According to HSE06, rhombohedral Ag2MnSeO6 [#146] (spins parallel) has a largest spin moment on one atom of 2.945 μB.

According to BEEF-vdW, trigonal barium nickel niobate [#164] (-2.25% uniaxial strain along [11-20]) has a largest spin moment on one atom of 1.586 μB. As measured, unstrained Ba3NiNb2O9 (P-3m1) has an ordered moment of 1.81 μB (for Ni, 2 K, neutron powder diffraction).

According to OFR2, monoclinic Sr2CoB2O6 [#12] has a largest spin moment on one atom of 2.643 μB.

According to PBEsol, a two-dimensional crystal of vanadium tribromide has a largest spin moment on one atom of 1.790 μB.

At the LDA+U level, cubic CsKReBr6 [#216] (remark: not the ground state) shows a largest spin moment on one atom of 1.743 μB.

According to optPBE-vdW, orthorhombic Rb2MnBr4 [#69] has a largest spin moment on one atom of 4.319 μB.

According to vdW-DF2, Mg6MnO8 [Fm-3m] has a largest spin moment on one atom of 2.695 μB.

At the SOGGA11 level, rhombohedral PdCo2RhO6 [#146] (R3 order with 50% unlike pairs) shows a largest spin moment on one atom of 0.517 μB.